Simulation summary

Al2Ag2Se3S (C2) / r2SCANh / cell volume per atom 23.6 Å³ per atom
magnesium phosphate (Cmce) / r²SCAN / bulk modulus 139 GPa; vs measured: Mg3(PO4)2 (chopinite (Mg-sarcopside), Mg3(PO4)2-II, P21/c): bulk modulus 81.6 GPa (powder, 300 K, synchrotron energy-dispersive XRD)
Ni3SbAs (Pnma) / r²SCAN / crystallographic density D_x 8.74 g/cm³ / decomposition energy ΔE_d (compound minus competing phases) 69 meV/atom / cohesive energy 4.06 eV per atom / density of states at the Fermi level 0.52 per eV per atom
Mg3Pt3Au2B (C2/m), (20-1) surface / r²SCAN / E_vac − E_F 4.31 eV
LaRuSi (P4/nmm), (001) surface / r²SCAN / r²SCAN adsorption energy E_ads of molecularly adsorbed CH4 -0.11 eV
NiLa2N (Cmcm) / r²SCAN / magnetic moment per atom 0.00 μ_B/atom
SnYBaP3 (Cmcm) / r2SCAN+rVV10 / cell volume per atom 26.7 Å³ per atom
ReLaB4 (Pbam) / r2SCAN+rVV10 / crystallographic density D_x 9.05 g/cm³ / decomposition energy ΔE_d (compound minus competing phases) 65 meV/atom / cohesive energy 6.74 eV per atom / density of states at the Fermi level 0.20 per eV per atom
V3O (P42/mnm) / r²SCAN / maximum local magnetic moment 0.78 μ_B / spontaneous magnetization 0.00 T / spin polarization ratio at the Fermi energy (absolute value) 0.00 %
Zr2Fe2GeSi (Pmc21), (011) surface / r²SCAN / specific surface energy 2.13 J m⁻²
tin sesquiselenide (C2/m) / r2SCAN+rVV10 / theoretical band gap E_g 0.00 eV
(001)-oriented ReBa2TlO6 surface (P21/c) / r²SCAN / H2O adsorption energy with the functional used in this calculation -0.85 eV
Tm3Pd2In3 (P-62m) / r²SCAN / formation enthalpy -0.83 eV per atom
In3Y2GdO9 (P63cm) / r²SCAN / formation enthalpy -2.83 eV per atom
K2Si7As6 (C2/m) / HSE06 / theoretical band gap E_g 1.29 eV
Sn5Ge (P42/n) / r²SCAN / formation enthalpy 0.06 eV per atom
lithiated spinel lithium manganese(III) oxide, double counting: following, kelvin: 600, wavelength: 633 / r2SCAN+DMFT at 600 K with no U on the anions / paramagnetic gap from the DMFT optics calculation 1.8 eV / α(633 nm) from DMFT 2.8 per μm
Sc2Ca7O10 (P-1) / HSE06 / theoretical minimum direct band gap 5.61 eV
Ni4GaN (Cmmm) / r²SCAN (remark: the magnetic order is undecided) / maximum local magnetic moment 0.45 μ_B / spontaneous magnetization 0.00 T / spin polarization ratio at the Fermi energy (absolute value) 0.00 % / energy of the lowest non-ferromagnetic order relative to the ferromagnetic state -1 meV per magnetic atom
PbSnP4N8 (Pc) / r2SCAN+rVV10 / theoretical band gap E_g 3.21 eV
Sr2LaCu2O7 (I4/mmm) / r²SCAN / cell volume per atom 12.3 Å³ per atom
lithium manganese phosphate (Cmcm) / r2SCAN+U / crystallographic density D_x 3.56 g/cm³ / decomposition energy ΔE_d (compound minus competing phases) 17 meV/atom; vs measured: LiMnPO4 (Pnma): density 3.4 g/cm³ (theoretical (crystallographic) density)
Al4Zr8C7S5 (P3m1) / r²SCAN / cell volume per atom 15.0 Å³ per atom
Ba2Na2RbH5Br2 (I4/mmm) / HSE06 / theoretical minimum direct band gap 4.35 eV